- trigonal YScAlN3 [P3m1, trigonal], uniaxial ε_[0001] = +2%, ε⊥ = 0: PBEsol effective mass of electrons 0.27 mₑ
- RuPt [P4/mmm]: RPA@r2SCAN alloy formation energy referenced to the Fm-3m phases of platinum and ruthenium 21.69 meV/atom
- CaYSi2 [Amm2]: LDA mean density of states in a window of roughly ±0.2 eV centred on EF 0.577 states/eV per atom, mean Fermi velocity ⟨vF⟩ 3.379 10⁵ m/s
- L12 MnPt3, +1.6% (110) biaxial strain, out-of-plane dimension fixed: PBEsol net spin moment 1.06 μB/atom; vs experimental value: unstrained MnPt3 (Pm-3m): saturation moment per atom 1.01 μB
- monoclinic AgAuSnO2 [C2/c, monoclinic]: MACE-MPA-0 (machine-learned potential) GH 10.90 GPa, polycrystalline Young's modulus (Hill) 29.61 GPa, frequency of the highest optical mode at Γ in the computed cell 453.4 cm^-1, Poisson's ratio (Hill) 0.358, longitudinal sound speed in the polycrystalline material 2.391 km/s, transverse wave speed cT in a polycrystalline solid 1.123 km/s
- monoclinic Hg2V2O7 [C2/m, monoclinic]: PBEsol lowest optical-branch frequency at the BZ center (negative for an imaginary mode) 47.88 cm^-1, average ε∞ 5.740, long-wavelength index of refraction (isotropic average) 2.396
- tetragonal Nb2SiSb3 [P-4m2, tetragonal]: HISS+SOC calculated bandgap energy 0.00 eV
- cubic Zn2Si [Fm-3m, cubic]: PBEsol mean density of states in a window of roughly ±0.2 eV centred on EF 0.219 states/eV per atom, mean Fermi velocity ⟨vF⟩ 10.03 10⁵ m/s